{"compound": "CaPt4Ge12", "space_group": "Im-3", "method": "r2SCAN", "Bader volume averaged over Ca sites [Å³]": 14.8, "Bader volume averaged over Pt sites [Å³]": 22.5, "Bader volume averaged over Ge sites [Å³]": 18.3}
{"compound": "Ba3Pt2Sn4", "space_group": "C2/m", "method": "r2SCAN", "λ_dip (reflectance) [nm]": 500, "reflectivity at the dip [%]": 37}
{"compound": "RbBi(SeO4)2", "space_group": "P-3", "method": "r2SCAN", "elastic constant C11 [GPa]": 33.7, "elastic constant C12 [GPa]": 8.5, "elastic constant C13 [GPa]": 10.6, "elastic constant C33 [GPa]": 18.5, "elastic constant C44 [GPa]": 13.0, "elastic constant C14 [GPa]": 1.5}
{"compound": "Ag2PS5", "space_group": "Cm", "method": "r²SCAN+rVV10", "formation energy [eV/atom]": -0.10}
{"compound": "LiAg2PuO4", "space_group": "P2/m", "method": "r2SCAN", "abs(m_spin) on Pu (SOC) [Bohr magnetons]": 2.48}
{"compound": "MgWO4", "space_group": "Pbcn", "method": "r2SCAN", "calculated minimum direct energy gap [eV]": 3.41, "calculated fundamental gap including spin–orbit effects [eV]": 3.31, "experiment": "MgWO4 (wolframite, monoclinic, P2/c): band gap = 4.06 eV"}
{"compound": "BaLa2Ti3O10", "space_group": "Cmcm", "method": "r2SCAN", "conduction-band effective mass along a [m₀]": 0.46, "effective mass of electrons along the crystallographic c axis [m₀]": 0.52}
{"compound": "Rb2LiVCl6", "space_group": "C2/m", "method": "r²SCAN+U", "electron effective mass along b [m₀]": 9.3, "electron mass 2° off the a-axis [m₀]": 18}